Calculated properties

With DFT (PBEsol), we obtain for CsInSe₃ (P2₁/c, #14) a D_calc of 4.649 g/cc, a nearest-neighbor distance averaged over all atoms of 2.720 Å, an a-axis length of 7.966 Å, a unit cell dimension b of 11.84 Å, a unit-cell edge length c of 7.356 Å and a conventional-cell β of 93.36 deg.

Calculations on VMoN₂ (P6₃/mmc, #194) with DFT (PBE) yield a D_calc of 7.772 g/cc, a nearest-neighbor distance averaged over all atoms of 2.096 Å, an a-axis length of 2.795 Å, a unit-cell edge length c of 11.05 Å and a mean bond length between the V site and its 6 nearest neighbours of 2.066 Å.

With DFT (PBEsol), we obtain for WCrO₆ (P4/nmm, #129) a D_calc of 5.011 g/cc, a nearest-neighbor distance averaged over all atoms of 1.708 Å, an a-axis length of 5.059 Å, a unit-cell edge length c of 8.591 Å and a mean bond length between the Cr site and its 5 nearest neighbours of 1.736 Å.

With DFT (PBE), we obtain for TaNbSb₂O₁₀ (Pm, #6) a D_calc of 5.679 g/cc, a nearest-neighbor distance averaged over all atoms of 1.935 Å, an a-axis length of 3.879 Å, a unit cell dimension b of 3.921 Å, a unit-cell edge length c of 13.03 Å and a conventional-cell β of 90.13 deg.

Calculations on SrCoOTe (Cmcm, #63) with DFT (PBEsol) yield a D_calc of 5.814 g/cc, a nearest-neighbor distance averaged over all atoms of 2.228 Å, an a-axis length of 4.526 Å, a unit cell dimension b of 19.57 Å, a unit-cell edge length c of 3.744 Å and a first-shell ⟨d⟩ at the Co site of 1.896 Å.

With r²SCAN+rVV10, we obtain for Sn₂SSe (Amm2, #38) a D_calc of 5.733 g/cc, a nearest-neighbor distance averaged over all atoms of 2.638 Å, an a-axis length of 4.155 Å, a unit cell dimension b of 4.171 Å, a unit-cell edge length c of 11.65 Å and a mean bond length between the Sn site and its 5 nearest neighbours of 2.892 Å.

Calculations on Ga₅Te₃S₂ (I4/mmm, #139) with DFT (PBEsol) yield a D_calc of 5.972 g/cc, a nearest-neighbor distance averaged over all atoms of 2.640 Å, an a-axis length of 3.947 Å, a unit-cell edge length c of 28.39 Å and a first-shell ⟨d⟩ at the Ga site of 2.755 Å.

With r2SCAN meta-GGA, we obtain for ReO3-type AlF₃ (+2% biaxial strain in the (001) plane) a D_calc of 2.906 g/cc, a nearest-neighbor distance averaged over all atoms of 1.810 Å, a shortest bond length from F to its first coordination sphere of 1.787 Å, a longest F–neighbour distance in the first coordination sphere of 1.832 Å and an out-of-plane strain normal to (001) of -0.505 %. As measured, unstrained AlF3 (R-3c) has a density of 3.07 g/cm³ (288 to 298 K).

With DFT (PBE), we obtain for GdGa₂AlO₆ (Cm, #8) a D_calc of 5.649 g/cc, a nearest-neighbor distance averaged over all atoms of 1.889 Å, an a-axis length of 12.88 Å, a unit cell dimension b of 3.224 Å, a unit-cell edge length c of 6.077 Å and a conventional-cell β of 102.1 deg.

Calculations on ScFe₃Pt₃P₄ (Amm2, #38) (spins alternating (001) planes) with DFT (PBE) yield a D_calc of 10.32 g/cc and a nearest-neighbor distance averaged over all atoms of 2.307 Å.

Calculations on cubic CsHgCl₃ with DFT (PBE) yield a D_calc of 4.634 g/cc, a nearest-neighbor distance averaged over all atoms of 2.925 Å, an a-axis length of 5.402 Å and a mean bond length between the Hg site and its 6 nearest neighbours of 2.701 Å. When it is measured, a = 5.45 Å (E2_1 (perovskite type)).

With DFT (PBE), we obtain for LaGa₂ (P6/mmm, #191) a D_calc of 6.376 g/cc, a nearest-neighbor distance averaged over all atoms of 2.784 Å, an a-axis length of 4.331 Å, a unit-cell edge length c of 4.462 Å and a mean bond length between the Ga site and its 3 nearest neighbours of 2.501 Å. In the lab, it shows a = 4.32, c = 4.427 Å (C32).

Calculations on NbAg (R3̄m, #166) with DFT (PBEsol) yield a D_calc of 9.758 g/cc, a nearest-neighbor distance averaged over all atoms of 2.810 Å, an a-axis length of 2.810 Å, a unit-cell edge length c of 14.98 Å and a minimum distance from Ag to any other atom of 2.810 Å.

With DFT (PBEsol), we obtain for Si₃GeN₄SeO (P1, #1) (P1 order with 42% unlike pairs) a D_calc of 3.864 g/cc, a nearest-neighbor distance averaged over all atoms of 1.768 Å, an a-axis length of 5.599 Å, a unit cell dimension b of 7.349 Å and a unit-cell edge length c of 7.450 Å.

With rev-vdW-DF2, we obtain for In2PCl (P-6m2) a D_calc of 3.558 g/cc, a nearest-neighbor distance averaged over all atoms of 2.666 Å, an a-axis length of 4.180 Å, a unit-cell edge length c of 18.26 Å and a mean bond length between the In site and its 3 nearest neighbours of 2.666 Å.

With DFT (PBE), we obtain for Ga₅AlN₆ (P3m1, #156) a D_calc of 5.495 g/cc, a nearest-neighbor distance averaged over all atoms of 1.950 Å, an a-axis length of 3.203 Å, a unit-cell edge length c of 15.63 Å and a mean bond length between the N site and its 4 nearest neighbours of 1.959 Å.

With rVV10, we obtain for Sc2Ge2Se5 (P-3m1) a D_calc of 4.768 g/cc, a nearest-neighbor distance averaged over all atoms of 2.756 Å, an a-axis length of 3.971 Å, a unit-cell edge length c of 16.07 Å and a first-shell ⟨d⟩ at the Se site of 2.812 Å.

Calculations on SnCdS₂ (Cm, #8) with PBE+D3(BJ) yield a D_calc of 5.563 g/cc, a nearest-neighbor distance averaged over all atoms of 2.566 Å, an a-axis length of 11.88 Å, a unit cell dimension b of 3.931 Å, a unit-cell edge length c of 3.970 Å and a conventional-cell β of 108.0 deg.

With DFT (PBE), we obtain for NaCl-type BaTe a D_calc of 4.992 g/cc, a nearest-neighbor distance averaged over all atoms of 3.532 Å, an a-axis length of 7.064 Å and a mean bond length between the Ba site and its 6 nearest neighbours of 3.532 Å. Experiment gives BaTe (Fm-3m) a density of 5.13 g/cm³ (298 K) and a = 6.99 Å (powder, X-ray diffraction).

With PBE+D3(BJ), we obtain for Sb₂Se₃ (Pnnm, #58) a D_calc of 6.168 g/cc, a nearest-neighbor distance averaged over all atoms of 2.694 Å, an a-axis length of 9.890 Å, a unit cell dimension b of 13.18 Å, a unit-cell edge length c of 3.970 Å and a mean bond length between the Sb site and its 3 nearest neighbours of 2.767 Å. Measurements on Sb2Se3 (orthorhombic, Pnma) find a density of 5.81 g/cm³ (298 K).

Calculations on SrO₂ (Cmcm, #63) with DFT (PBEsol) yield a D_calc of 3.864 g/cc, a nearest-neighbor distance averaged over all atoms of 1.825 Å, an a-axis length of 5.145 Å, a unit cell dimension b of 8.202 Å, a unit-cell edge length c of 4.873 Å and a minimum distance from Sr to any other atom of 2.485 Å. In the lab, SrO2 (tetragonal, I4/mmm) shows a density of 4.71 g/cm³ (X-ray density).

Calculations on ZrPbSi₂Ge₄ (Pm, #6) with DFT (PBE) yield a D_calc of 5.841 g/cc, a nearest-neighbor distance averaged over all atoms of 2.571 Å, an a-axis length of 7.079 Å, a unit cell dimension b of 3.966 Å, a unit-cell edge length c of 13.13 Å and a conventional-cell β of 95.96 deg.

With r2SCAN meta-GGA, we obtain for La₃Tl (Pm3̄m, #221) (+2.4% biaxial strain in the (001) plane) a D_calc of 7.763 g/cc, a nearest-neighbor distance averaged over all atoms of 3.580 Å, a shortest bond length from Tl to its first coordination sphere of 3.580 Å, a longest Tl–neighbour distance in the first coordination sphere of 3.670 Å and an out-of-plane strain normal to (001) of -2.713 %.

With DFT (PBEsol), we obtain for ScAlO₃ (R3̄c, #167) a D_calc of 4.228 g/cc, a nearest-neighbor distance averaged over all atoms of 1.912 Å, an a-axis length of 5.124 Å, a unit-cell edge length c of 12.43 Å and a mean bond length between the Al site and its 6 nearest neighbours of 1.883 Å. As measured, ScAlO3 (perovskite, Pnma) has a density of 4.28 g/cm³.

With DFT (PBE), we obtain for YScTa₂O₈ (I4̄, #82) a D_calc of 7.238 g/cc, a nearest-neighbor distance averaged over all atoms of 1.962 Å, an a-axis length of 5.144 Å, a unit-cell edge length c of 10.82 Å and a mean bond length between the Y site and its 8 nearest neighbours of 2.343 Å.

With r2SCAN meta-GGA, we obtain for In4NPAs2 (R3m) a D_calc of 5.570 g/cc, a nearest-neighbor distance averaged over all atoms of 2.443 Å, an a-axis length of 4.090 Å, a unit-cell edge length c of 40.39 Å and a first-shell ⟨d⟩ at the In site of 2.513 Å.

With PBE+D3(BJ), we obtain for ZnSnN₂ (P6̄m2, #187) a D_calc of 5.918 g/cc, a nearest-neighbor distance averaged over all atoms of 1.994 Å, an a-axis length of 3.454 Å, a unit-cell edge length c of 5.760 Å and a mean bond length between the Sn site and its 3 nearest neighbours of 1.994 Å.

With r²SCAN+D3(BJ), we obtain for Pt₂SSe₃ (Pm, #6) (Pm order with 33% unlike pairs) a D_calc of 8.884 g/cc, a nearest-neighbor distance averaged over all atoms of 2.463 Å, an a-axis length of 8.254 Å, a unit cell dimension b of 3.682 Å, a unit-cell edge length c of 8.261 Å and a conventional-cell β of 101.1 deg.

With DFT (PBE), we obtain for Pb₂SnTiO₆ (Fm3̄m, #225) a D_calc of 8.517 g/cc, a nearest-neighbor distance averaged over all atoms of 2.159 Å, an a-axis length of 8.082 Å and a minimum distance from Pb to any other atom of 2.858 Å.

With DFT (PBE), we obtain for RhCo3 (P-6m2) a D_calc of 9.681 g/cc, a nearest-neighbor distance averaged over all atoms of 2.506 Å, an a-axis length of 2.596 Å, a unit-cell edge length c of 8.219 Å and a minimum distance from Rh to any other atom of 2.596 Å.

With DFT (PBE), we obtain for InAl₃N₄ (Pm, #6) a D_calc of 4.402 g/cc, a nearest-neighbor distance averaged over all atoms of 1.927 Å, an a-axis length of 5.234 Å, a unit cell dimension b of 3.222 Å, a unit-cell edge length c of 5.632 Å and a conventional-cell β of 90.30 deg.

With PBE+D3(BJ), we obtain for rutile MgF₂ a D_calc of 3.093 g/cc, an a-axis length of 4.660 Å and a unit-cell edge length c of 3.081 Å. Experiment gives it a density of 3.177 g/cm³ (sellaite, X-ray) and a = 4.64, c = 3.06 Å (rutile).